Simulation summary

## monoclinic AlGa₂YN₄ [Pm]
PET-MAD-S 1.6+D3(BJ) (machine-learned potential) results
mean atomic volume: 12.5 Å3/atom

## Hg4TeSe3 [P-43m]
PET-MAD-S 1.6+D3(BJ) (machine-learned potential) results
mean atomic volume: 30.6 Å3/atom

## hexagonal gallium monoselenide [P6̄m2], free-standing 2D crystal, 1-layer slab
HSE06@PBE results
computed VBM–CBM gap: 2.84 eV
lab value: GaSe (trilayer, P-6m2): band gap 2.3 eV (few layers, film, 3 layers, scanning tunnelling spectroscopy)

## rhombohedral lithium hexafluoroniobate [R3̄], point defect Mo_{Nb}, site fraction 1/4
GGA-PBE results
total magnetic moment per cell: 1 μB
maximum spin magnetic moment on a single atom: 0.812 μB

## 4H-carborundum [P6₃mc], (101̄0) facet, 8.0-Å-thick slab passivated with hydrogen
GGA-PBE results
IP: 5.03 eV

## Hf3ZrN4 [Pmmm]
GGA-PBEsol results
D(E) averaged from about 0.4 eV below to about 0.4 eV above EF: 0.289 states/eV per atom

## cubic hafnium(III) nitride [F4̄3m], point defect Mo_{Hf}, site fraction 1/16
GGA-PBE results
unit cell dimension a: 4.895 Å
average distance from the dopant site to its 4 nearest neighbors: 2.169 Å
volume change per atom: -0.779 %

## MgCdCl2Br2 [Cm], sheet, 3 layers
HSE06 results
remark: doubtful
electron affinity χ: 3.33 eV

## rocksalt sodium bromide [Fm3̄m], (001) facet, d_slab = 9.1 Å
GGA-PBE results
IP: 6.40 eV

## hexagonal close-packed osmium
GGA-PBEsol results
product of resistivity and electron mean free path along the c direction: 4.316 10⁻¹⁶ Ω m²

## monoclinic Nb₂PdS₆ [C2/m], free-standing 2D crystal, 2 monolayers
rev-vdW-DF2 results
workfunction: 5.80 eV

## monoclinic manganese(II) molybdate [P2/c], (001) facet, d_slab = 4.7 Å
GGA-PBE results
remark: not the ground state
maximum spin magnetic moment on a single atom: 3.800 μB